HSE06@PBE gives 3R-MoS2 a calculated smallest direct gap of 2.333 eV.
DFT (PBEsol) gives InGaAl2P4 (P3m1) (ordered, space group P3m1, 30% unlike pairs) an energy relative to the P3m1 order with 40% unlike pairs of 0.054 meV/atom.
DFT-LDA predicts that ReWS2Se2 (P-6m2) (+2% strain applied along the [1-100] axis) (remark: doubtful: it includes the strain energy of another functional's geometry) has an energy relative to the unstrained cell of 17.01 meV/atom.
MACE-MPA-0+D3(BJ) (machine-learned potential) predicts that CdInAlO4 (R3m) ((11-20) biaxial strain, ε = +0.8%) has a volume of 12.5 Å³/atom.
SevenNet-l3i5 (machine-learned potential) predicts that Nb3VO8 (C2/m) has a bulk modulus of 184 GPa.
r2SCAN meta-GGA predicts that Sn2HfTiO6 (I4mm) (pressure: 12 GPa) has a calculated smallest direct gap of 2.236 eV.
DFT-LDA gives PbGeCSe (R3m) a volume of 18.8 Å³/atom.
r2SCAN meta-GGA gives Pt3NiGe2Si2 (Pm) (+2.4% uniaxial strain along [001]) a volume of 15.2 Å³/atom.
MACE-MPA-0 (machine-learned potential) predicts that InGaAlP3 (Imm2) (+1.5% biaxial strain in the (001) plane) has a volume of 22.9 Å³/atom.
HSE06@PBE predicts that a sheet of Sb4S3SeTe2 (uniaxially strained in-plane by -1.2%, normal to a shortest lattice vector) has a calculated smallest direct gap of 1.349 eV.
EAM (force field) predicts that CoNiCu (I4mm) has an elastic constant C44 of 104.3 GPa, a Poisson's ratio (Hill average) of 0.304, a longitudinal speed of sound in a polycrystal of 5.316 km/s, a transverse speed of sound in a polycrystal of 2.821 km/s and an elastic Debye temperature of 418.6 K.
MACE-MPA-0 (machine-learned potential) predicts that YGaAl2O6 (R32) (ordered, space group R3, 25% unlike pairs) has a volume of 10.6 Å³/atom.
DFT (PBEsol) gives SnSi2Ge3 (P3m1) (-0.5% biaxial strain in the (0001) plane) a density of states within about 0.2 eV of the Fermi level of 0.074 states/eV per atom, an energy relative to the unstrained cell of 0.689 meV/atom and a mean in-plane stress, positive in tension of -0.784 GPa.
MACE-MPA-0 (machine-learned potential) gives cubic TiAl3 an energy of formation of -0.39 eV/atom. Experimentally, TiAl3 (I4/mmm) has a formation enthalpy of -142.26 kJ/mol, or -0.36861 eV/atom (298 K).
DFT (PBEsol) predicts that PtNi3Si4 (Pm) ((001) biaxial strain, ε = -0.5%) has a longest distance from Pt to its first shell of neighbours of 2.755 Å and a strain normal to the (001) plane of 0.483 %.
PET-OMat-S (machine-learned potential) gives SnPbGe2 (Pmm2) (remark: without LO-TO splitting) a top optical phonon of 128 cm-1.
DFT (PBE) predicts that cubic SrTiO3 (Pm-3m) has a mean electronic relative permittivity of 6.216, a long-wavelength refractive index (mean over directions) of 2.493 and a birefringence (extraordinary less ordinary index) of 0.000. In the lab, SrTiO3 (Pm-3m) shows an electronic permittivity of 5.2 (perovskite) and a refractive index of 2.4082 (cubic, at 589 nm). In the lab, SrTiO3 (phase not stated) shows a size of the birefringence of 0.001 (single crystal, 99% 18O-substituted, ferroelectric, approximate low-temperature maximum, zero field, rotating analyzer).
DFT (PBEsol) gives Nb2CN (Pmmn) (-1% uniaxial strain along [001]) a lattice constant a of 3.142 Å, a lattice constant b of 4.400 Å, a lattice constant c of 6.212 Å, a density of 8.192 g/cm³, a mean distance to the nearest neighbour of 2.181 Å and a shortest distance from Nb to its first shell of neighbours of 2.173 Å.
WC gives HfTa5C6 (P-3m1) a density of states within about 0.4 eV of the Fermi level of 0.294 states/eV per atom.
DFT (PBE) gives ordered Si0.5Ge0.5 (Pmma) (remark: without LO-TO splitting) a top optical phonon of 470 cm-1. When Si0.5Ge0.5 (diamond-type random alloy, Fd-3m) is measured, the highest zone-centre phonon is 490 cm⁻¹ (film, 300 K, Raman scattering).
DFT (PBE) gives HfZrSi2O8 (I-4m2) a calculated smallest direct gap of 5.011 eV.
DFT (PBEsol) gives AlCu (P4/mmm) a density of states within about 0.2 eV of the Fermi level of 0.300 states/eV per atom and a mean Fermi velocity of 9.111 10⁵ m/s.
DFT (PBEsol) predicts that In3AlN3P (Pm) has an energy of formation of -0.19 eV/atom.
DFT (PBE) gives Heusler AuAgZn2 ((001) biaxial strain, ε∥ = +2.4%, ε⊥ = 0) a density of states within about 0.2 eV of the Fermi level of 0.243 states/eV per atom, a mean Fermi velocity of 14.12 10⁵ m/s, an energy relative to the unstrained cell of 12.56 meV/atom and a mean in-plane stress, positive in tension of 4.708 GPa.
PET-OMat-S (machine-learned potential) predicts that VFeO3 (R3) has a bulk modulus of 181 GPa.
PBE+U predicts that Cs2MnZnF6 (P4/mmm) has a largest spin moment on one atom of 4.670 μB.
DFT (PBEsol) predicts that GdScO3 (Pnma) (-0.8% uniaxial strain along [010]) has a mean electron mass of 3.37 m_e.
GLLB-SC predicts that hexagonal K3Sb (pressure: 2 GPa) (remark: doubtful) has a hole mass (harmonic mean over directions) of 2.022 m_e.
PBE+D3(BJ) gives Au2SO4 (Fddd) (remark: doubtful) a mean electronic relative permittivity of 4.184 and a long-wavelength refractive index (mean over directions) of 2.046.
PET-OMAD-S (machine-learned potential) gives In2PAs (P-4m2) (remark: without LO-TO splitting) a top optical phonon of 312 cm-1.
PET-OMat-S (machine-learned potential) predicts that FeAlO3 (R32) (pressure: 2 GPa) (remark: without LO-TO splitting) has a top optical phonon of 675 cm-1.
optB88-vdW gives ordered Hf0.5Ti0.5Cl4 (P2) (-1.5% strain applied along the [001] axis) a calculated band gap of 2.27 eV.